According to DFT-PBEsol, potassium azide (KN<sub>3</sub>) (R-3m, no. 166) has a m<sub>e</sub>* of 1.09 m_0.
According to DFT-r2SCAN, InHI (Immm) (remark: doubtful: it relaxed to a cell whose proportions differ from the given one's by over 8%) has a volume per atom of 34 Å³ per atom.
At the RPA@r²SCAN level, IrSb<sub>2</sub> (Fm-3m, no. 225) shows an enthalpy of formation of -0.2 eV per atom.
When Ta3Sn (Pm-3n) is measured, the volume is 18.36 Å³/atom (diffraction). At the r²SCAN+SOC level, Ta<sub>3</sub>Sn (Cmcm, no. 63) shows a volume per atom of 19 Å³ per atom.
At the DFT-r2SCAN level, zirconium orthogermanate (ZrGeO<sub>4</sub>) (Cmmm, no. 65) ((001) in-plane biaxial strain of +1.5%) shows a strain energy of 5.877 meV/atom and a ⟨σ<sub>∥</sub>⟩ (tension positive) of 5.521 GPa.
At the DFT-r2SCAN level, NiFe5 (P2/m) shows a density of states N(E) averaged over approximately E<sub>F</sub> ± 0.2 eV of 0.616 states/eV per atom, a DOS spin polarization near E<sub>F</sub> of -57.61 % and a maximum local spin moment of 2.900 μ_B.
According to DFT-PBEsol, Ga<sub>7</sub>P<sub>2</sub>Bi<sub>3</sub>Sb<sub>2</sub> (R3m, no. 160) has a volume per atom of 27 Å³ per atom.
According to DFT-r2SCAN, SrRh2P2 (P3221) has a calculated direct gap E<sub>g</sub>,dir of 0.400 eV.
According to DFT-r2SCAN, Rb<sub>5</sub>Na<sub>3</sub>S<sub>4</sub> (Pm, no. 6) has a hole conductivity effective mass (directional harmonic mean) of 2.406 m_0.
According to DFT-r2SCAN, AlGa<sub>2</sub>P<sub>2</sub>Sb (Cm, no. 8) ((100) in-plane biaxial strain of +2%) has a d<sub>max</sub> from Sb to its first coordination shell of 2.667 Å.
At the DFT (LDA) level, MnHfSb<sub>2</sub> (P-3m1, no. 164) shows a density of states N(E) averaged over approximately E<sub>F</sub> ± 0.4 eV of 0.677 states/eV per atom, a DOS spin polarization near E<sub>F</sub> of -9.39 % and a maximum local spin moment of 3.422 μ_B.
According to DFT-r2SCAN, LaNiZnGe2 (I-4m2) (on the lattice of LaPdZnGe2) has an average nearest-neighbor distance ⟨d<sub>NN</sub>⟩ of 2.667 Å and a ⟨d⟩ from the Ni site to its 4 NNs of 2.508 Å.